DFT results

Al3PAs2(010) slab (space group Imm2), 17.9 Å film
functional: PBE0@PBE
calculated energy gap: 2.30 eV

NaAcTe2 (space group R-3m)
functional: N12-SX
calculated energy gap: 2.39 eV

scandium tin nitride (Sc2SnN) (space group R-3m), (11-20) slab, 8.2 Å film
functional: r²SCAN+D3(BJ)
calculated energy gap: 0.00 eV

BaCa2MgSnSiO8 (space group P3)
functional: HSE06 hybrid DFT
calculated energy gap: 5.05 eV

intermetallic Ag5Cu2(100) slab (space group C2/m), 14.2 Å film
functional: r2SCAN meta-GGA
calculated energy gap: 0.00 eV

ZnPS3 (space group P-1)
functional: HSE06+D3
calculated energy gap: 3.99 eV
experiment: ZnPS3 (C2/m): band gap 3.5 eV

La4PdPSe2 (space group P2/m)
functional: HSE06 hybrid DFT
calculated energy gap: 0.00 eV

intermetallic Rh8Cu(110) slab (space group I4/mmm), 11.3 Å film
functional: HSEsol
calculated energy gap: 0.00 eV

intermetallic BaAg2Al (space group R-3m)
functional: DFT (PBEsol)
calculated energy gap: 0.00 eV

AcOBr(101) slab (space group P4/nmm), 11.1 Å film
functional: HSE06 hybrid DFT
calculated energy gap: 4.01 eV

MgIn2S2Te2 (space group C2)
functional: PBE0-1/3
calculated energy gap: 3.18 eV

lanthanum palladium silicide (LaPdSi) (space group I41md), (100) slab, 8.5 Å film
functional: vdW-DF2
calculated energy gap: 0.00 eV

intermetallic Nb3Ru4Cu(100) slab (space group I4/mmm), 8.8 Å film
functional: HISS
calculated energy gap: 0.00 eV

intermetallic Nb6VPt(100) slab (space group I4/mmm), 4.6 Å film
functional: r²SCAN+SOC
calculated energy gap: 0.00 eV

barium iridium oxide (BaIrO3) (space group P63mc), (10-10) slab, 14.8 Å film
functional: HSE06 hybrid DFT
calculated energy gap: 0.00 eV
experiment: bulk BaIrO3 (9R, C2/m): optical gap 0.15 eV (single crystal, approximate, gap opening below the 180 K magnetic transition)

TiSbTe (space group Immm)
functional: HSE06 hybrid DFT
calculated energy gap: 0.00 eV

GaBN2 (space group P3m1)
functional: HSE06 hybrid DFT
calculated energy gap: 4.91 eV

Cd5SSe3Te (space group R3m), (11-20) surface, 8.6 Å film
functional: HSE12s
calculated energy gap: 2.19 eV

intermetallic Ag2In3Bi(110) slab (space group Fmm2), 7.4 Å film
functional: HSE06 hybrid DFT
calculated energy gap: 0.00 eV

calcium copper phosphide (CaCuP2), thin (100)-oriented layer, about 10 Å thick (on the ordered crystal's own axes), with Sr for the outermost Ca
functional: HSEsol
calculated energy gap: 0.00 eV

intermetallic VAgAl2 (space group P4/mmm)
functional: HSE12s
calculated energy gap: 0.00 eV

Si2CGe(100) slab (space group C2), 6.9 Å film
functional: rMS-RPBEl
calculated energy gap: 0.50 eV

Sn3S2Se4 (space group C2/m)
functional: rev-vdW-DF2
calculated energy gap: 0.51 eV

intermetallic Hf2Co2Zn (space group Immm)
functional: DFT-LDA
calculated energy gap: 0.00 eV

barium tin germanide (BaSn2Ge2) (space group I4/mmm), (100) slab, 7.4 Å film
functional: HSEsol
calculated energy gap: 0.00 eV

Fe5Si (space group Cmmm), (010) surface, 5.9 Å film
functional: HSEsol
calculated energy gap: 0.00 eV

CuSe2Cl (space group P21/c), two-dimensional crystal, 3 layers
functional: HSE06+D3(BJ)
calculated energy gap: 1.59 eV
experiment: bulk CuSe2Cl (P21/c): optical gap 1.6 eV (single crystal, 298 K, spectral reflectance)

AlAsSiS (space group P3m1), two-dimensional crystal, 2 layers
functional: evGW0@r²SCAN
calculated energy gap: 2.28 eV

sodium lithium telluride (NaLiTe) (space group P4/nmm)
functional: HSE06 hybrid DFT
calculated energy gap: 3.13 eV

HfSSe (space group C2/m), two-dimensional crystal, 1 layer
functional: vdW-DF-cx
calculated energy gap: 0.68 eV

intermetallic SrCuGa2Al(100) slab (space group I-4m2), 8.4 Å film
functional: HSE06 hybrid DFT
calculated energy gap: 0.00 eV

intermetallic TaSn2 (space group I4/mcm)
functional: rVV10
calculated energy gap: 0.00 eV